Computed values

According to PBEsol, TiRuIrSn in I-4m2, #119 has a ρ × λ (directional average) of 15.47 10⁻¹⁶ Ω m², a bulk resistivity × MFP, basal plane of 79.52 10⁻¹⁶ Ω m², a c-axis resistivity–mean free path product of 5.926 10⁻¹⁶ Ω m², a Poisson's ratio (Voigt–Reuss–Hill average) of 0.314, a polycrystalline longitudinal sound velocity of 5.397 km/s and a polycrystalline transverse sound velocity of 2.811 km/s.
According to PBEsol, SrNi2Si2 in I4/mmm, #139 (-1.2% biaxial strain parallel to (001)) has a lowest zone-center optical phonon frequency (negative if imaginary) of 132.1 cm-1.
According to PBEsol, Sn3PbSi2 in Imm2, #44 (at the lattice parameters of Sn3GeSi2) has an electronic density of states near the Fermi level (within about 0.2 eV) of 0.049 states/eV per atom.
According to r²SCAN+SOC, TaAlSn in Imma, #74 has an electronic density of states near the Fermi level (within about 0.4 eV) of 0.407 states/eV per atom.
At the r2SCAN level, Mo2GaC in R-3m, #166 (at the lattice parameters of Cr2GaC) (remark: without LO-TO splitting) shows a top zone-centre optical mode of 710 cm-1.
At the PBEsol level, Ca2PdSe in R-3m (remark: without LO-TO splitting) shows a top zone-centre optical mode of 244 cm-1.
At the HSE06 level, Zr2AlC in R3m shows a volume per atom of 17.2 Å³ per atom.
At the HSE06+BSE level, CaTa2O6 in Imm2, #44 shows a n_BSE(589 nm) of 2.367.
According to SCAN, LaPbSbO6 in P312 (-1% biaxial strain in the (11-20) plane) has an energy relative to the unstrained structure of 1.524 meV/atom and an average in-plane stress (tensile positive) of -1.747 GPa.
At the MACE-MPA-0 (machine-learned potential) level, Pd7Ni in Fm-3m, #225 shows a bulk modulus of 150 GPa.
According to PET-OMat-S (machine-learned potential), Ag3Ga in Pm-3m, #221 (-1.6% biaxial strain parallel to (111)) has a lowest zone-center optical phonon frequency (negative if imaginary) of 78.50 cm-1.
At the N12-SX level, Cs2ScCl5 in P4/mmm, #123 shows a calculated band gap Eg of 5.05 eV.
At the BEEF-vdW level, NbPt2 in Immm shows a calculated band gap Eg of 0.00 eV.
According to r2SCAN, Mg3SSe2 in Immm, #71 (-1% biaxial strain parallel to (001)) has a length of lattice vector a of 3.759 angstrom, a lattice constant b of 5.326 angstrom, a c of 11.47 angstrom, a calculated density of 3.802 g/cc, an average nearest-neighbor distance of 2.638 angstrom and a shortest center-to-vertex distance in the Se coordination polyhedron of 2.665 angstrom.
According to HSE06, Cs2MoOBr5 in I4mm, #107 (-1.5% biaxial strain parallel to (001)) has a total magnetic moment per atom of 0.11 μB/atom.
According to r2SCAN, In2Ga3P3O3 in Pmm2 has a calculated band gap Eg of 0.91 eV.
According to PET-OMat-S (machine-learned potential), LiGaI4 in I-4, #82 has a volume per atom of 44.8 Å³ per atom.
According to evGW0@r²SCAN, NaLiAg2HfS4 in P-42m (-2% biaxial strain in the (001) plane) has a calculated Eg (direct) of 3.951 eV.
According to LDA, In4Al2AsSb5 in P3m1, #156 (+2% biaxial strain parallel to (0001)) has a volume per atom of 31.7 Å³ per atom.
According to GW (G0W0 from HSE06), SiP in R-3m, #166 (at a pressure of 1.5 GPa) has a calculated band gap Eg of 0.86 eV. Experimentally, SiP (Cmc21) at ambient pressure has a band gap of 1.71 eV.
According to r²SCAN+SOC, Y2PtCu in Amm2, #38 has an electronic density of states near the Fermi level (within about 0.2 eV) of 0.604 states/eV per atom and a Fermi velocity averaged over the Fermi surface of 4.205 10⁵ m/s.
At the r2SCAN level, PdGa in Pnma, #62 (at the lattice parameters of PdSn) shows a lowest zone-center optical phonon frequency (negative if imaginary) of 29.54 cm-1.
At the PET-OMat-S (machine-learned potential) level, ordered CdS0.8Se0.2 in R3m, #160 shows a volume per atom of 26.9 Å³ per atom.
At the PET-MAD-S 1.6 (machine-learned potential) level, InGaAlBAs3N in P1 shows a G_Hill of 53.36 GPa, a polycrystalline Young's modulus (Hill) of 134.4 GPa, a highest Γ-point phonon frequency of the simulation cell of 801.4 cm-1, an energy of mixing ΔE_mix (reference states: InGaAlBAs4 and InGaAlBN4, both in space group I-4) of 132.1 meV/atom, a Poisson's ratio (Voigt–Reuss–Hill average) of 0.260 and a polycrystalline longitudinal sound velocity of 5.565 km/s.